Calculated properties

Ti5Nb2Mo5 (C2/m), (101) surface | r²SCAN | surface energy 2.44 J/m²
Rb<sub>2</sub>GeS<sub>3</sub> (C2/m) | r²SCAN | formation energy -1.12 eV per atom
DyRhSb (Pnma) | HSE (remark: 4f levels left out) | theoretical band gap 0.00 eV
(100)-oriented HoNiSi<sub>2</sub> surface (Cmcm), spin polarisation off | r²SCAN | surface energy 1.70 J/m²
Cd<sub>2</sub>ZnSe<sub>3</sub> (Imm2) | HSE | theoretical least direct gap 1.65 eV | density 5.42 g/cm³ | energy above competing phases 8 meV/atom [measured: Cd2ZnSe3 (alloy, P63mc): band gap 1.99 eV (295 K, photoluminescence)]
BiCd<sub>2</sub>O<sub>2</sub>(AsO<sub>4</sub>) (Cmc2<sub>1</sub>) | HSE | theoretical least direct gap 3.73 eV | theoretical band gap with spin-orbit coupling 3.69 eV
Zn2Si2AsP3 (C2) | derived from a search for surface states (r²SCAN) (remark: may differ on a face or cut of like energy) | share of the crystal's semilocal gap that the face keeps 61 %
4H-niobium diselenide (P-6m2) | r²SCAN+rVV10 | formation energy -1.01 eV per atom
(100)-oriented TlSeS<sub>2</sub> surface (P1) | r²SCAN+rVV10 | surface energy 0.19 J/m²
InAsSe (Pnma) | r²SCAN | volume 28.3 Å³ per atom
Zn<sub>8</sub>Fe<sub>4</sub>SbO<sub>4</sub>(PO<sub>4</sub>)<sub>7</sub> (P1) | r²SCANh (remark: the magnetic order is undecided) | net magnetic moment 0.31 μB per atom
Zr<sub>6</sub>O<sub>2</sub>N (Pnnm) | LDA | formation energy -1.88 eV per atom
La<sub>5</sub>AsS<sub>4</sub> (I4/mmm) | GGA-PBEsol | mean surface energy of the equilibrium shape 0.655 J/m² | flatness of the equilibrium shape 1.01 | elongation of the equilibrium shape 1 | sphericity of the equilibrium shape 0.81 | formation energy of a 5 nm particle -1.947 eV per atom
(110)-oriented Li<sub>2</sub>Co<sub>3</sub>B<sub>2</sub> surface (Pbam) | the study of adsorption in HSE06 (starting from r²SCAN's structures) | adsorption energy of H by HSE06 -0.98 eV
V<sub>7</sub>In (I4/mmm) | GGA-PBEsol | bulk modulus 178 GPa
BaCaMg<sub>2</sub>P<sub>2</sub>F<sub>2</sub> (P4/nmm) | HSE | theoretical band gap 2.30 eV
ScAl2Ge2 (P-3m1) | r²SCAN | volume 19.2 Å³ per atom
ErZnGe (P63/mmc) | r²SCAN | density 8.63 g/cm³ | energy above competing phases 49 meV/atom | states at Fermi level 0.43 per eV per atom
Sb<sub>8</sub>Te<sub>3</sub> (R-3m) | r²SCAN+D4 | formation energy -0.05 eV per atom
SrAg<sub>5</sub>In<sub>7</sub> (Imm2) | r²SCAN+rVV10 | shear modulus 29 GPa | Young's modulus 77 GPa
YGa (Cmcm) | r²SCAN+rVV10 | bulk modulus 74 GPa
ScInTe<sub>2</sub> (R-3m) | r²SCAN+rVV10 | volume 30.1 Å³ per atom
MgPt<sub>5</sub>Ge (P4/mmm) | r²SCAN | shear modulus 79 GPa | Young's modulus 209 GPa
BaZn(SeO<sub>3</sub>)<sub>2</sub> (P2<sub>1</sub>/c) | r²SCAN+rVV10 | shear modulus 20 GPa | Young's modulus 50 GPa
(001)-oriented NaCaRh<sub>4</sub>Ge<sub>4</sub> surface (P4/mmm) | r²SCAN | surface energy 0.57 J/m²
FeV<sub>16</sub>Si<sub>7</sub>O<sub>56</sub> (P-1) | r²SCAN (remark: the magnetic order is undecided) | largest atomic moment 3.03 μB | magnetisation 0.04 T | lead of parallel spins over the best other order 0.0 meV per magnetic atom
AgIn<sub>15</sub>Se<sub>16</sub>S<sub>8</sub> (P1) | r²SCAN+rVV10 | density 4.31 g/cm³ | energy above competing phases 132 meV/atom | cohesive energy 3.31 eV/atom
keithconnite (Pd<sub>20</sub>Te<sub>7</sub>) | r²SCAN | volume 17.2 Å³ per atom
(10-10)-oriented Zr<sub>5</sub>Pb<sub>3</sub> surface (P6<sub>3</sub>/mcm) | r²SCAN+rVV10 | work function 4.28 eV
ordered Sn<sub>0.9375</sub>Ge<sub>0.0625</sub>O<sub>2</sub> (Fmmm) | B3LYP | formation energy -1.65 eV per atom
InGeSe<sub>3</sub> (R-3) | HSE06+D3 | theoretical least direct gap 1.94 eV | theoretical band gap with spin-orbit coupling 1.43 eV | density 5.84 g/cm³ | energy above competing phases -46 meV/atom
orthorhombic zinc silicon nitride (Pna2<sub>1</sub>), atoms: as cut | DD-RSH-CAM | theoretical band gap by DD-RSH-CAM 5.61 eV